DFT results

Within r2SCAN+rVV10, Ba5W4O15 (P-3m1) (remark: the magnetic order is undecided) is found to have a largest atomic moment of 0.05 μB, a magnetisation of 0.01 T, a size of the spin polarisation at Fermi level of 0.00 % and a lead of parallel spins over the best other order of 0.0 meV per magnetic atom.
NiWO4 (P2/c) was studied in HSE06, where its largest atomic moment equals 1.72 μB, its magnetisation equals 0.00 T and its lead of parallel spins over the best other order equals -8 meV per magnetic atom. Experimentally, it has an ordered moment of 2.25 μB (single crystal, for Ni, single-crystal neutron diffraction).
Within r2SCAN, Mo₄BaNa₃O₁₂ (#204) (remark: the magnetic order is undecided) is found to have a largest atomic moment of 0.10 μB, a magnetisation of 0.04 T, a size of the spin polarisation at Fermi level of 8 % and a lead of parallel spins over the best other order of 3 meV per magnetic atom.
V₂Ca₃H₄Si₂O₈ (#142) was studied in r2SCAN (remark: the magnetic order is undecided), where its largest atomic moment equals 1.37 μB, its magnetisation equals 0.00 T and its lead of parallel spins over the best other order equals 0.0 meV per magnetic atom.
Within r2SCAN, 1T-VSe₂ (remark: the magnetic order is undecided) is found to have a largest atomic moment of 1.25 μB, a magnetisation of 0.19 T, a size of the spin polarisation at Fermi level of 82 % and a lead of parallel spins over the best other order of 2 meV per magnetic atom.
Within r2SCAN+U+rVV10, Mn₂ZrF₈·6H₂O (#15) is found to have a largest atomic moment of 4.25 μB, a magnetisation of 0.00 T and a lead of parallel spins over the best other order of -2 meV per magnetic atom.
Within r2SCAN+U, aeschynite-type WFeYO₆ is found to have a largest atomic moment of 3.96 μB, a magnetisation of 0.00 T and a lead of parallel spins over the best other order of -13 meV per magnetic atom.
Within r2SCAN+rVV10, InLa₃C₂₄ (#187) (remark: the magnetic order is undecided) is found to have a largest atomic moment of 0.06 μB, a magnetisation of 0.01 T and a size of the spin polarisation at Fermi level of 0.00 %.
La (#213) was studied in r2SCAN+rVV10, where its largest atomic moment equals 0.12 μB, its magnetisation equals 0.04 T, its size of the spin polarisation at Fermi level equals 7 % and its lead of parallel spins over the best other order equals 28 meV per magnetic atom.
PdCo₄Y₈Si₄I₇ (#160) was studied in r2SCANh (remark: the magnetic order is undecided), where its largest atomic moment equals 1.53 μB, its magnetisation equals 0.02 T and its lead of parallel spins over the best other order equals -45 meV per magnetic atom.
TaFeO₄ (#109) was studied in HSE06, where its largest atomic moment equals 4.05 μB, its magnetisation equals 0.00 T and its lead of parallel spins over the best other order equals -83 meV per magnetic atom. As measured, TaFeO4 (P42/mnm) has an ordered moment of 2.96 μB (for Fe, 77 K).
Within HSE06+D3, CuBiF₈ (#2) (remark: the magnetic order is undecided) is found to have a largest atomic moment of 1.30 μB, a magnetisation of 0.08 T and a lead of parallel spins over the best other order of 0.0 meV per magnetic atom.
Within r2SCAN, V₂Ti₃Ge₃ (#193) is found to have a largest atomic moment of 1.10 μB, a magnetisation of 0.00 T, a size of the spin polarisation at Fermi level of 0.00 % and a lead of parallel spins over the best other order of -51 meV per magnetic atom.
Within r2SCAN, Ti6Mo2N9 (Imm2) (remark: the magnetic order is undecided) is found to have a largest atomic moment of 0.18 μB, a magnetisation of 0.00 T, a size of the spin polarisation at Fermi level of 0.00 % and a lead of parallel spins over the best other order of -0.6 meV per magnetic atom.
Within r2SCAN, Y10Pt5Bi (Aea2) is found to have a largest atomic moment of 0.04 μB, a magnetisation of 0.02 T and a size of the spin polarisation at Fermi level of 3 %.
Within r2SCAN+rVV10, LiPdF6 (R-3) is found to have a largest atomic moment of 0.33 μB, a magnetisation of 0.13 T and a lead of parallel spins over the best other order of 27 meV per magnetic atom.
Within r2SCAN, mawsonite (SnFe₂Cu₆S₈) is found to have a largest atomic moment of 3.15 μB, a magnetisation of 0.00 T and a lead of parallel spins over the best other order of -214 meV per magnetic atom.
GaVCo₂ (#225) was studied in r2SCAN, where its largest atomic moment equals 1.12 μB, its magnetisation equals 0.50 T, its size of the spin polarisation at Fermi level equals 100 % and its lead of parallel spins over the best other order equals 94 meV per magnetic atom. Experimentally, GaVCo2 (Fm-3m) has a saturation moment per atom of 0.48 μB (L2_1 Heusler).
C15 Zn₂Hf was studied in r2SCAN, where its largest atomic moment equals 0.61 μB, its magnetisation equals 0.25 T, its size of the spin polarisation at Fermi level equals 5 % and its lead of parallel spins over the best other order equals 39 meV per magnetic atom.
La₃CSb (#65) was studied in r2SCAN (remark: the magnetic order is undecided), where its largest atomic moment equals 0.06 μB, its magnetisation equals 0.04 T and its size of the spin polarisation at Fermi level equals 2 %.
Within r2SCAN+rVV10, Cs3Pt4Sn2 (Fmm2) (remark: the magnetic order is undecided) is found to have a largest atomic moment of 0.06 μB, a magnetisation of 0.02 T and a size of the spin polarisation at Fermi level of 19 %.
Cu3Re2O9 (P21/m) was studied in r2SCAN (remark: the magnetic order is undecided), where its largest atomic moment equals 0.43 μB, its magnetisation equals 0.06 T, its size of the spin polarisation at Fermi level equals 100 % and its lead of parallel spins over the best other order equals 5 meV per magnetic atom.
Fe2TiO5 (Cmcm) was studied in r2SCAN+U, where its largest atomic moment equals 3.90 μB, its magnetisation equals 0.00 T and its lead of parallel spins over the best other order equals -116 meV per magnetic atom.
Within r2SCAN, Zr₁₅AuBi₁₆O₅₆ (#1) (remark: the magnetic order is undecided) is found to have a largest atomic moment of 0.24 μB and a magnetisation of 0.01 T.